Task: estimate the DFT (PBEsol) result for BaMnSb₂ [I4/mmm, No. 139].
Answer: cell volume per atom 28.8 Å3/atom
In the lab, it shows a volume of 31.22 Å³/atom (diffraction).

Task: estimate the AM05 result for HfWTi2Si4 [Pm] (-0.8% uniaxial strain along [100]).
Answer: electronic DOS in a window of about ±0.2 eV centered on the Fermi energy 0.577 states/eV per atom

Task: estimate the DFT (r2SCAN) result for ordered Ga₀.₆Al₀.₄As₀.₈Sb₀.₂ [R3m, No. 160].
Answer: calculated band gap Eg 0.40 eV

Task: estimate the DFT (LDA) result for ordered W₀.₅Mo₀.₅STe [P6̄m2, No. 187] ((0001) in-plane biaxial strain of +4.5%).
Answer: calculated band gap Eg 0.00 eV

Task: estimate the DFT (PBE) result for Ca₂SbPO₆ [Fm3̄m, No. 225].
Answer: heat of formation -1.98 eV per atom

Q: What does SevenNet-0 (machine-learned potential) give for ordered Nb₀.₅Ta₀.₅Co₂ [F4̄3m, No. 216]?
A: The K0 is 208 GPa.

Q: What does hybrid DFT (HSE06) give for WMo₂Si₆ [C222, No. 21]?
A: The calculated lowest direct band-gap energy E_dir is 1.096 eV.

Task: estimate the DFT (r2SCAN) result for TaWSe₂Te₂ [P3m1, No. 156] (remark: doubtful: it includes the strain energy of another functional's geometry).
Answer: heat of formation -0.48 eV per atom

Task: estimate the PBE0 result for AlGaO₃ [R3c, No. 161] ((0001) in-plane biaxial strain of +3.6%).
Answer: calculated band gap Eg 5.94 eV
Experiment gives AlGaO3 (alloy, R-3c) a band gap of 6.45 eV (film, XPS energy-loss onset).

Task: estimate the DFT (r2SCAN) result for ordered K₁.₅Li₀.₅O [Pn3̄m, No. 224].
Answer: effective mass of electrons 0.45 m₀

Task: estimate the PET-OMAD-S (machine-learned potential) result for Ga4InAs5 [R3m].
Answer: cell volume per atom 23.8 Å3/atom

Q: What does PET-MAD-S 1.6 (machine-learned potential) give for Na2MoO4 [Fd-3m] (-0.75% biaxial strain in the (111) plane)?
A: The cell volume per atom is 13.1 Å3/atom.
In the lab, unstrained Na2MoO4 (Fd-3m) shows a volume of 13.50 Å³/atom (298 K, diffraction).

Q: What does LDA (VWN) give for Ir₂Cu [I4/mcm, No. 140] (at the lattice parameters of Co₂Cu)?
A: The electronic DOS in a window of about ±0.2 eV centered on the Fermi energy is 1.247 states/eV per atom.

Q: What does DFT (LDA) give for NbMoSe₂Te₂ [P3m1, No. 156]?
A: The electronic DOS in a window of about ±0.2 eV centered on the Fermi energy is 0.592 states/eV per atom.

Q: What does DFT (r2SCAN) give for In₅GaP₆ [P31m, No. 157]?
A: The cell volume per atom is 24.8 Å3/atom.

Q: What does DFT (PBE) give for ScNi₅ [P6/mmm, No. 191] (-1.6% uniaxial strain parallel to [0001])?
A: The mean lateral strain ε_lat is 0.416 %.

Task: estimate the PET-MAD-S 1.6 (machine-learned potential) result for B20 cobalt monosilicide [P2₁3, No. 198].
Answer: minimum optical phonon frequency ω_min at the Γ point (imaginary modes negative) 185.5 cm^-1

Task: estimate the MACE-MPA-0 (machine-learned potential) result for CSi2 [P-3m1] (+0.75% uniaxial strain along [11-20]).
Answer: strain energy per atom 0.306 meV per atom and uniaxial tensile stress (negative in compression) 0.934 GPa

Task: estimate the DFT (LDA) result for Hf2Zr2Ti3N7 [R3m] (+0.75% biaxial strain in the (0001) plane).
Answer: electronic DOS in a window of about ±0.4 eV centered on the Fermi energy 0.349 states/eV per atom, strain energy per atom 1.775 meV per atom and half-trace of the in-plane stress tensor (compression negative) 3.700 GPa

Q: What does hybrid DFT (HSE06) give for Ba₂LiScO₄ [P4/mmm, No. 123] ((001) in-plane biaxial strain of -1%)?
A: The calculated band gap Eg is 3.14 eV.

Task: estimate the HSE06@PBE result for SrPbZr₂O₆ [Pmm2, No. 25] (at the lattice parameters of BaPbZr₂O₆).
Answer: calculated band gap Eg 4.63 eV

Q: What does DFT (PBE) give for ordered Mg₀.₅Zn₀.₅Te₀.₂₅Se₀.₇₅ [Fmm2, No. 42]?
A: The minimum optical phonon frequency ω_min at the Γ point (imaginary modes negative) is 63.74 cm^-1, the relative permittivity εr (electronic contribution, averaged over directions) is 6.217 and the zero-frequency electronic refractive index (directional average) is 2.493.

Q: What does HSE06@PBE give for ordered Mg₀.₅Zn₀.₅GeO₃ [Cm, No. 8]?
A: The calculated band gap Eg is 3.86 eV.

Task: estimate the DFT (PBEsol) result for polar orthorhombic zirconium oxide.
Answer: E − E_fluorite -30.32 meV per atom

Q: What does DFT (LDA) give for ordered HgSe₀.₄Te₀.₆ [I4̄m2, No. 119]?
A: The arithmetic mean of the Voigt and Reuss shear moduli is 14.00 GPa, the E_VRH is 38.42 GPa, the elastic stiffness c11 is 75.88 GPa, the elastic stiffness c12 is 31.53 GPa, the elastic stiffness c13 is 44.49 GPa and the elastic stiffness c33 is 58.28 GPa.

Q: What does RPBE give for YNiC2 [Amm2] (remark: doubtful: it includes the strain energy of another functional's geometry)?
A: The heat of formation is -0.41 eV per atom.

Q: What does PET-OMat-S (machine-learned potential) give for Hg3SSeTe [P3m1]?
A: The heat of formation is -0.13 eV per atom.

Task: estimate the MACE-MPA-0 (machine-learned potential) result for ZrSiC₂ [P3m1, No. 156] ((0001) in-plane biaxial strain of -2%).
Answer: strain energy per atom 9.492 meV per atom and half-trace of the in-plane stress tensor (compression negative) -5.903 GPa

Task: estimate the PET-MAD-S 1.6 (machine-learned potential) result for tin(II) sulfide [Pnma, No. 62].
Answer: K0 26 GPa
When it is measured, the bulk modulus is 36.6 GPa (synchrotron powder XRD under pressure).

Q: What does PET-OMat-S (machine-learned potential) give for ordered Mg₀.₅Zn₀.₅In₂O₄ [F4̄3m, No. 216] ((001) in-plane biaxial strain of -3%)?
A: The strain energy per atom is 14.01 meV per atom and the half-trace of the in-plane stress tensor (compression negative) is -5.946 GPa.

Task: estimate the PET-MAD-S 1.6 (machine-learned potential) result for rock-salt zirconium mononitride ((001) in-plane biaxial strain of +1%).
Answer: minimum optical phonon frequency ω_min at the Γ point (imaginary modes negative) 448.4 cm^-1

Q: What does r2SCAN+rVV10 give for ordered In₀.₄Ga₀.₄Al₀.₂P [R3m, No. 160]?
A: The calculated lowest direct band-gap energy E_dir is 1.162 eV.